First-principles data

Calculations on a sheet of InSiTe3 (+1.5% equibiaxial in-plane strain) with DFT (r2SCAN) yield an electron affinity of 4.50 eV. With DFT (r2SCAN), we obtain for CaFeIrGe2 [I-4m2, no. 119] (remark: doubtful) an orbital moment of the most magnetic element of 0.026 μB. With hybrid DFT (HSE06), we obtain for CrSiO3 [Pmma, no. 51] (↑↑↓) a largest spin moment on one atom of 3.664 μB and an energy relative to the parallel start of -46.11 meV per Cr atom. With DFT (PBEsol), we obtain for cubic SrSnO3 [Pm-3m] (+1.5% biaxial strain in the (111) plane) a volume of 13.6 Å³/atom. When unstrained SrSnO3 (Pnma) is measured, the volume is 13.07 Å³/atom (diffraction). Calculations on InAlCl6 [C2] (+1.5% uniaxial strain along [100]) with HSE06+D3 yield a calculated band gap of 5.25 eV. Calculations on hexagonal ε-NbN (at 6 gigapascals) with DFT (r2SCAN) yield a volume of 10.6 Å³/atom. In the lab, NbN (Fm-3m) at ambient pressure shows a volume of 10.47 Å³/atom (diffraction). Calculations on Pb2Ta2O7 [C2/m, no. 12] with hybrid DFT (HSE06) yield a calculated smallest direct gap of 4.304 eV. Calculations on SrCd2As2 [P-3m1, no. 164] (uniaxial strain ε = +0.8% along [0001]) with DFT (r2SCAN) yield a volume of 26.0 Å³/atom. Calculations on Ca2PtO4 [Cmmm, no. 65] with hybrid DFT (HSE06) yield a lattice constant a of 6.812 Å, a lattice constant b of 9.227 Å, a lattice constant c of 3.218 Å, a density of 5.569 g/cm³, a mean distance to the nearest neighbour of 2.135 Å and a shortest distance from Pt to its first shell of neighbours of 2.049 Å. Calculations on Ba2SrBr6 [P-62m, no. 189] with DFT (PBEsol) yield a hole mass (harmonic mean over directions) of 0.925 m_e, a shear modulus (Hill average) of 14.71 GPa, a Young's modulus (Hill average) of 38.53 GPa, an elastic constant C11 of 54.34 GPa and an elastic constant C12 of 28.57 GPa. Calculations on Co4Ta2Si3Ge [Amm2, no. 38] (at the lattice parameters of Co4V2Si3Ge) with DFT (PBEsol) yield a calculated band gap of 0.00 eV. Calculations on NaCrS2 [P-3m1, no. 164] with DFT-LDA yield a net magnetic moment of 0.75 μB/atom. With DFT (PBEsol), we obtain for Lu3Se2S [Immm, no. 71] a calculated band gap of 0.00 eV. With r2SCAN+D3(BJ), we obtain for Bi2S2Te [R3m] a volume of 28.7 Å³/atom. Calculations on PdO2F [C222_1, no. 20] (at the lattice parameters of NiO2F) with DFT (PBEsol) yield an elastic Debye temperature of 403.1 K. With DFT (PBEsol), we obtain for Zr3PtPdNiAl3 [P-62c, no. 190] a formation energy of -0.84 eV/atom.